Calculated properties

HfCoAl2 in Cmcm by r²SCAN -> atomic volume 15.2 Å³/atom
Tm3Y2Pt4 in P2_1/c by r²SCAN -> mass per unit volume 12.11 g/cm³, signed distance to the hull of all other phases (positive above) -14 meV per atom, total DOS at the Fermi energy 0.66 per eV per atom
Cu24Al7Bi in Imm2 by r²SCAN -> net magnetization 0.00 μB/atom
sphalerite (zinc sulfide) by a fit to the RPA's screening (on r2SCAN's bands) -> screening wavenumber 1.28 Å⁻¹
CuPd16Se31 in P1 by r²SCAN -> formation energy -0.28 eV/atom
Ba2NF in R-3m by G0W0 with the Bethe-Salpeter equation (from r2SCAN) -> calculated optical gap E_opt from G_0W_0 plus the Bethe-Salpeter equation 1.81 eV, lowest direct excitonic transition energy from G₀W₀ and the Bethe–Salpeter equation 1.81 eV, calculated excitonic binding energy entering the optical bandgap 0.34 eV
Ba2SrPd in Immm by r²SCAN -> rigidity modulus 9 GPa, Young's modulus of elasticity 21 GPa
Sr9Ca17CdO27 in R3m by r²SCAN -> calculated energy gap 4.05 eV
ZrNbN in P4/nmm by r²SCAN -> electrical resistivity of a square nanowire 8 nm wide at room temperature (r2SCAN) 33.3 μΩ-cm
Zn3WN4 in Pmn21 by DD-RSH-CAM with spin-orbit coupling -> calculated energy gap 4.19 eV; vs observed: band gap = 4.0 eV (powder, diffuse reflectance)
Mg3NF3 in Pm-3m, (210) surface by r²SCAN -> surface energy per unit area 1.42 J/m2
LiMgPdSb in F-43m by r²SCAN -> K_0 79 GPa
Sr2WO5 in Pnma by r2SCAN+rVV10 -> atomic volume 13.5 Å³/atom
K3Bi2I6Br3(110) surface in P2_1/c by r2SCAN+rVV10 -> surface energy per unit area 0.19 J/m2
trinickel boride (Ni3B) in Pnma, (101) surface plane, no spin by LDA -> work function Φ 5.10 eV
V20GaSi4C7(112) surface in Cmm2 by r²SCAN -> surface energy per unit area 2.82 J/m2